First-principles data

crystal & symmetry & system & experiment & theory & remark & result \\
\hline
rock-salt InN & Fm-3m & - & bulk modulus = 170 GPa (rocksalt) & PET-OMAD-S (machine-learned potential) & - & incompressibility 172 GPa \\
triclinic CdCu2GeS3Se & P1 & P1 ordering, 50% unlike pairs & - & HSE06 hybrid DFT & - & total energy with respect to the Cm configuration with 67% unlike-atom pairs 18.11 meV/atom \\
Ni$_{4}$BSi & #123 & - & - & DFT-LDA & - & volume 10.4 Å³/atom \\
BaIn$_{6}$Pb$_{2}$ & #123 & - & - & DFT (PBEsol) & - & volume 29.5 Å³/atom \\
TaW7 & I4/mmm & - & - & GFN1-xTB (tight binding) & - & incompressibility 323 GPa \\
In$_{4}$AlP$_{3}$As$_{2}$ & #44 & - & - & r2SCAN meta-GGA & - & formation energy per atom -0.44 eV/atom \\
Se$_{3}$Te$_{2}$ & #9 & - & - & PET-OMat-S+D3(BJ) (machine-learned potential) & doubtful: it relaxed to a cell whose proportions differ from the given one's by over 8% & volume 33.0 Å³/atom \\
Mo$_{3}$S$_{2}$Se$_{4}$ & #156 & - & - & rev-vdW-DF2 & - & formation energy per atom -0.78 eV/atom \\
C$_{16}$H$_{6}$Cl$_{2}$N$_{4}$ & #14 & - & - & rVV10 & - & conduction-band effective mass 2.29 m_0 \\
Pd$_{8}$AuGe$_{2}$ & #12 & +3% biaxial strain in the (001) plane & - & r2SCAN meta-GGA & - & D(E) averaged from about 0.4 eV below to about 0.4 eV above E$_{F}$ 0.442 states/eV per atom; E$_{strain}$ 13.72 meV/atom; avg. in-plane stress (+ = tension) 4.349 GPa \\
CdI2-type SiS$_{2}$ & #164 & - & - & N12-SX & - & calculated E$_{g}$ 2.38 eV \\
Pb$_{2}$P$_{2}$O$_{5}$ & #71 & - & - & SevenNet-l3i5 (machine-learned potential) & - & volume 20.1 Å³/atom \\
KCoBr$_{3}$ & #194 & spins ferromagnetic & - & HSE06 hybrid DFT & doubtful: it includes the strain energy of another functional's geometry & formation energy per atom -1.39 eV/atom \\
Sc4CoNi3 & Pmm2 & - & - & r2SCAN meta-GGA & doubtful: it includes the strain energy of another functional's geometry & formation energy per atom -0.36 eV/atom \\
Ta$_{2}$IrO$_{6}$ & #164 & - & - & r2SCAN+rVV10 & - & D(E) averaged from about 0.2 eV below to about 0.2 eV above E$_{F}$ 0.489 states/eV per atom \\
Cr$_{5}$Rh & #123 & - & - & r2SCAN meta-GGA & doubtful & lattice parameter along the a axis 2.968 Å; c lattice constant 9.011 Å; density ρ 7.593 g/cm³; mean nearest-neighbour distance 2.561 Å \\
Mg$_{2}$ZnGeO$_{4}$ & #12 & - & - & DFT (PBEsol) & - & longitudinal wave speed c$_{L}$ in a polycrystal 7.002 km/s; aggregate shear-wave velocity V$_{S}$ 3.742 km/s; elastic-constant Debye temperature T$_{D}$ 569.6 K \\
C$_{6}$H$_{15}$N$_{3}$O$_{7}$ & #4 & at 2 GPa & - & rVV10 & - & largest O–ligand distance in the first coordination shell 1.366 Å; ΔV/V$_{0}$ -7.830 % \\
Sr$_{4}$Mg$_{4}$SnSb$_{3}$ & #6 & - & - & HSE06 hybrid DFT & - & calculated E$_{g}$ 0.00 eV \\
Ti$_{2}$Zr$_{2}$O & #123 & on the lattice of Hf2Zr2O & - & DFT (PBEsol) & - & incompressibility 95 GPa \\
Rh2Pd2SbAs & P4mm & +2% uniaxial strain along [110] & - & MS-B86bl & - & D(E) averaged from about 0.2 eV below to about 0.2 eV above E$_{F}$ 0.161 states/eV per atom \\
CrVF$_{6}$ & #148 & - & - & PET-OMat-S (machine-learned potential) & - & elastic stiffness coefficient c$_{44}$ 60.17 GPa; Poisson's ratio from the Hill-averaged bulk and shear moduli 0.026; longitudinal wave speed c$_{L}$ in a polycrystal 4.789 km/s; aggregate shear-wave velocity V$_{S}$ 3.341 km/s; elastic-constant Debye temperature T$_{D}$ 456.4 K \\
ScIn$_{3}$C$_{3}$ & #194 & - & - & HISS & - & volume 15.1 Å³/atom \\
Sc$_{2}$PtCu$_{2}$ & #139 & -0.8% uniaxial strain along [110] & - & DFT (PBEsol) & - & D(E) averaged from about 0.2 eV below to about 0.2 eV above E$_{F}$ 0.382 states/eV per atom; E$_{strain}$ 0.586 meV/atom; axial stress under uniaxial loading (tensile positive) -1.504 GPa \\
NbPt2SSe5 & P3m1 & at 3 GPa & - & HSE06+D3(BJ) & - & D(E) averaged from about 0.2 eV below to about 0.2 eV above E$_{F}$ 0.215 states/eV per atom \\
AgRbLi$_{2}$Te$_{2}$ & #99 & - & - & r2SCAN meta-GGA & - & calculated direct band gap 1.148 eV \\
BaSrSnO$_{4}$ & #63 & - & - & rigid-ion Morse (force field) & - & lowest Γ-point phonon frequency excluding acoustic modes (imaginary reported as negative) 79.55 cm^-1 \\
AsTe$_{2}$ & #12 & - & - & r2SCAN meta-GGA & - & lattice parameter along the a axis 15.10 Å; b 4.018 Å; c lattice constant 6.265 Å; density ρ 6.151 g/cm³; mean nearest-neighbour distance 2.695 Å; ∠(a, c) of the conventional cell 110.3 ° \\
Sr$_{8}$RuIrO$_{12}$ & #148 & - & - & r2SCAN meta-GGA & - & largest local spin magnetic moment μ$_{spin}$ 1.897 μ_B \\
AgCu8 & P-31m & - & - & DFT (PBEsol) & doubtful: the k-mesh, or the interpolation on it, may be too coarse & D(E) averaged from about 0.2 eV below to about 0.2 eV above E$_{F}$ 0.265 states/eV per atom \\
Ga$_{2}$Al$_{5}$Sb$_{7}$ & #160 & -1% biaxial strain in the (0001) plane & - & r2SCAN meta-GGA & - & conduction-band effective mass 0.12 m_0 \\
FeGe$_{2}$ & #123 & spins alternating (001) planes & FeGe2 (I4/mcm): band gap = 0 eV (metallic, no gap) & WC & - & calculated E$_{g}$ 0.00 eV \\